First-principles data

With r²SCAN, we obtain for Ta2Nb2CN (P3m1, no. 156) (+2% isotropic strain within the (11-20) plane) a lattice constant a of 3.153 Å, a lattice constant c of 9.989 Å, a density of 11.27 g/cm³, a mean distance to the nearest neighbour of 2.183 Å, a shortest distance from C to its first shell of neighbours of 2.186 Å and a longest distance from C to its first shell of neighbours of 2.234 Å.
With r²SCAN, we obtain for In3AlSb2As2 (R3m, no. 160) (-2.4% isotropic strain within the (0001) plane) a lattice constant a of 4.295 Å, a lattice constant c of 43.89 Å, a density of 5.433 g/cm³, a mean distance to the nearest neighbour of 2.623 Å, a shortest distance from Sb to its first shell of neighbours of 2.738 Å and a longest distance from Sb to its first shell of neighbours of 2.817 Å.
Calculations on TiPt2S2Se4 (P3m1) with r2SCAN+rVV10 yield a lattice constant a of 3.621 Å, a lattice constant c of 16.54 Å, a density of 7.233 g/cm³ and a mean distance to the nearest neighbour of 2.475 Å.
With r²SCAN, we obtain for YNi4In (F-43m) a lattice constant a of 6.988 Å, a density of 8.534 g/cm³ and a mean distance to the nearest neighbour of 2.597 Å. When it is measured, a = 7.034 Å (MgCu4Sn type).
With r²SCAN, we obtain for Ti2NbRuAl4 (Pmmm, no. 47) a lattice constant a of 3.939 Å, a lattice constant b of 3.970 Å, a lattice constant c of 7.921 Å, a density of 5.331 g/cm³ and a mean distance to the nearest neighbour of 2.728 Å.
With r²SCAN, we obtain for VPd2Pt (P4/mmm, no. 123) a lattice constant a of 3.860 Å, a lattice constant c of 3.924 Å, a density of 13.03 g/cm³ and a mean distance to the nearest neighbour of 2.729 Å.
With r²SCAN, we obtain for Hf2ZrIr6Pt3 (C2/m) (+0.75% biaxial strain in the (001) plane) a lattice constant a of 9.718 Å, a lattice constant b of 5.681 Å, a lattice constant c of 6.837 Å, a density of 19.24 g/cm³, a mean distance to the nearest neighbour of 2.789 Å and a shortest distance from Zr to its first shell of neighbours of 2.799 Å.
Calculations on Mg3ZnSi2O8 (Cm, no. 8) (under uniaxial strain of +1% in the [001] direction) with HSE06 yield a lattice constant a of 9.373 Å, a lattice constant b of 2.755 Å, a lattice constant c of 9.509 Å, a density of 4.361 g/cm³, a mean distance to the nearest neighbour of 1.852 Å and a shortest distance from Si to its first shell of neighbours of 1.712 Å.
With r²SCAN, we obtain for Cu2InGaTe4 (I-4, no. 82) a lattice constant a of 6.130 Å, a lattice constant c of 12.27 Å, a density of 5.922 g/cm³, a mean distance to the nearest neighbour of 2.615 Å, a shortest distance from Cu to its first shell of neighbours of 2.572 Å and a longest distance from Cu to its first shell of neighbours of 2.590 Å.
With HSE06, we obtain for SrLuCuSe3 (Cmcm, no. 63) a lattice constant a of 4.061 Å, a lattice constant b of 13.54 Å, a lattice constant c of 10.47 Å, a density of 6.496 g/cm³, a mean distance to the nearest neighbour of 2.631 Å and a mean distance from Se to its nearest neighbour of 2.466 Å. As measured, SrLuCuSe3 (Cmcm) has a = 4.05, b = 13.457, c = 10.402 Å (on the paper's own axes).
Calculations on Cd2HgSeS2 (Imm2, no. 44) with HSE06 yield a lattice constant a of 4.234 Å, a lattice constant b of 4.234 Å, a lattice constant c of 17.92 Å, a density of 5.877 g/cm³, a mean distance to the nearest neighbour of 2.575 Å and a mean distance from S to its 4 nearest neighbours of 2.562 Å.
Calculations on BaAgGa3 (I4mm, no. 107) (+0.8% isotropic strain within the (001) plane) with r²SCAN yield a lattice constant a of 4.573 Å, a lattice constant c of 11.09 Å, a density of 6.505 g/cm³, a mean distance to the nearest neighbour of 2.846 Å, a shortest distance from Ag to its first shell of neighbours of 2.680 Å and a longest distance from Ag to its first shell of neighbours of 2.706 Å.
Calculations on MgZn6O7 (Imm2, no. 44) with r²SCAN yield a lattice constant a of 3.224 Å, a lattice constant b of 22.54 Å, a lattice constant c of 4.545 Å, a density of 5.315 g/cm³, a mean distance to the nearest neighbour of 1.968 Å and a mean distance from Zn to its 4 nearest neighbours of 1.973 Å.
With r²SCAN, we obtain for Hg3Zn3Se4Te2 (Cm, no. 8) (at 0.5 GPa) a lattice constant a of 15.79 Å, a lattice constant b of 4.276 Å, a lattice constant c of 10.23 Å, a density of 6.840 g/cm³, a mean distance to the nearest neighbour of 2.542 Å and a shortest distance from Zn to its first shell of neighbours of 2.442 Å.
With r²SCAN, we obtain for Ta2NbWRu2 (Cmmm, no. 65) (under uniaxial strain of +3% in the [001] direction) a lattice constant a of 4.415 Å, a lattice constant b of 13.44 Å, a lattice constant c of 3.283 Å, a density of 14.34 g/cm³, a mean distance to the nearest neighbour of 2.749 Å and a shortest distance from Ru to its first shell of neighbours of 2.747 Å.
With r²SCAN, we obtain for zinc monoarsenide (ZnAs) (Pbca, no. 61) (at 16 GPa) a lattice constant a of 5.372 Å, a lattice constant b of 6.931 Å, a lattice constant c of 7.152 Å, a density of 6.999 g/cm³, a mean distance to the nearest neighbour of 2.346 Å and a shortest distance from As to its first shell of neighbours of 2.346 Å. Experimentally, ZnAs (Pbca) has a = 5.661, b = 7.277, c = 7.56 Å (100 K, diffraction, on the paper's own axes).
Calculations on B5N2PAs2 (Cm, no. 8) with r²SCAN yield a lattice constant a of 10.01 Å, a lattice constant b of 3.066 Å, a lattice constant c of 7.480 Å, a density of 4.371 g/cm³, a mean distance to the nearest neighbour of 1.760 Å and a β of the conventional cell of 119.5 °.
With r2SCAN+D3(BJ), we obtain for Th3Se3H3IBr2 (Cm, no. 8) a lattice constant a of 7.029 Å, a lattice constant b of 12.17 Å, a lattice constant c of 7.409 Å, a density of 6.746 g/cm³, a mean distance to the nearest neighbour of 2.659 Å and a β of the conventional cell of 108.3 °.
Calculations on Sn3Si7 (I-4m2) (-0.5% biaxial strain in the (001) plane) with r²SCAN yield a lattice constant a of 4.040 Å, a lattice constant c of 29.25 Å, a density of 3.845 g/cm³, a mean distance to the nearest neighbour of 2.465 Å, a shortest distance from Si to its first shell of neighbours of 2.399 Å and a longest distance from Si to its first shell of neighbours of 2.557 Å.
With r²SCAN, we obtain for delafossite cuprous aluminate (R-3m, no. 166) (+0.5% isotropic strain within the (10-10) plane) a lattice constant a of 2.841 Å, a lattice constant c of 17.06 Å, a density of 5.100 g/cm³, a mean distance to the nearest neighbour of 1.882 Å, a shortest distance from O to its first shell of neighbours of 1.876 Å and a longest distance from O to its first shell of neighbours of 1.910 Å. Measurements on unstrained CuAlO2 (CsCl2I type, R-3m) find a = 2.87, c = 16.98 Å. Measurements on unstrained CuAlO2 (rhombohedral, R-3m) find a density of 5.104 g/cm³ (X-ray).
Calculations on pyrite-type ruthenium disulphide (at 9 GPa) with r²SCAN yield a lattice constant a of 5.548 Å, a density of 6.427 g/cm³, a mean distance to the nearest neighbour of 2.208 Å, a shortest distance from Ru to its first shell of neighbours of 2.325 Å, a longest distance from Ru to its first shell of neighbours of 2.325 Å and a change in volume of -4.329 %. As measured, RuS2 (laurite, Pa-3) at ambient pressure has a = 5.59 Å (natural crystal, X-ray diffraction) and a density of 6.248 g/cm³ (X-ray density).
With HSE06, we obtain for Ag2CdSiS4 (Pmn21) (+1.6% biaxial strain in the (010) plane) a lattice constant a of 7.818 Å, a lattice constant b of 6.956 Å, a lattice constant c of 6.718 Å, a density of 4.404 g/cm³, a mean distance to the nearest neighbour of 2.293 Å and a shortest distance from Ag to its first shell of neighbours of 2.556 Å. In the lab, Ag2CdSiS4 (Pmn21) shows a = 7.957 Å (single crystal, 294 K, single-crystal X-ray diffraction, on the paper's own axes).
Calculations on NaCuSe (Cmcm) (at 8 GPa) with r²SCAN yield a lattice constant a of 5.472 Å, a lattice constant b of 7.086 Å, a lattice constant c of 5.503 Å, a density of 5.152 g/cm³, a mean distance to the nearest neighbour of 2.428 Å and a shortest distance from Se to its first shell of neighbours of 2.258 Å.
With r²SCAN, we obtain for CrFe2Pd2 (I4/mmm, no. 139) (at 4.5 GPa) (remark: doubtful) a lattice constant a of 2.687 Å, a lattice constant c of 18.43 Å, a density of 9.401 g/cm³, a mean distance to the nearest neighbour of 2.606 Å, a shortest distance from Cr to its first shell of neighbours of 2.597 Å and a longest distance from Cr to its first shell of neighbours of 2.687 Å.